1. Mg3SSe2 in P3m1: DFT-PBE lowest optical phonon at the zone centre (negative if imaginary) 49.25 cm⁻¹, mean electronic relative permittivity 4.450, long-wavelength refractive index (mean over directions) 2.109, birefringence (extraordinary less ordinary index) -0.005
2. GeTe, sheet: hybrid DFT (HSE06) theoretical smallest direct gap 1.165 eV
3. CrLiO₆Si₂ in C2/c, moments aligned ferromagnetically: DFT-PBE volume 10.5 Å³ per atom; vs observed: CrLiO6Si2 (C2/c): volume = 10.15 Å³/atom (335 K, diffraction)
4. Cl₆SnZn, sheet, lattice fixed to that of ZnGeCl₆: HSE06@PBE theoretical smallest direct gap 4.566 eV
5. Si₂TiZr in Pmc2₁, uniaxial strain ε = +2% along [001]: PET-OMat-S (machine-learned potential) energy relative to the unstrained cell 3.132 meV/atom, uniaxial stress, positive in tension 3.039 GPa
6. BaCaGa₄ in Pmmm: MACE-MPA-0 (machine-learned potential) volume 26.3 Å³ per atom
7. O₂Ti-II in Pbcn, uniaxial strain ε = -1% along [001]: GFN1-xTB (tight binding) energy relative to the unstrained cell 0.628 meV/atom, uniaxial stress, positive in tension -2.215 GPa
8. PbF2 in Fm-3m, +3% shear strain between [110] and [001]: DFT-PBE mean distance to the nearest neighbour 2.576 Å, shortest distance from F to its first shell of neighbours 2.576 Å, longest distance from F to its first shell of neighbours 2.623 Å
9. AsKZn in P6₃/mmc: revPBE (remark: doubtful: it includes the strain energy of another functional's geometry) formation energy -0.45 eV per atom
10. Co₃Pt₂Si₁₀ in I4/mmm, lattice fixed to that of Co₃Ni₂Si₁₀: WC density of states within about 0.4 eV of the Fermi level 0.213 states/eV per atom
11. wurtzite AlN in P63mc: PBE+D4 volume 10.4 Å³ per atom; vs observed: volume = 10.43 Å³/atom (diffraction)
12. Al₃InN₂P₂ in Pm: DFT-PBE density 3.648 g/cm³, mean distance to the nearest neighbour 2.085 Å, lattice constant a 5.926 Å, lattice constant b 3.520 Å, lattice constant c 6.241 Å, β of the conventional cell 92.39 °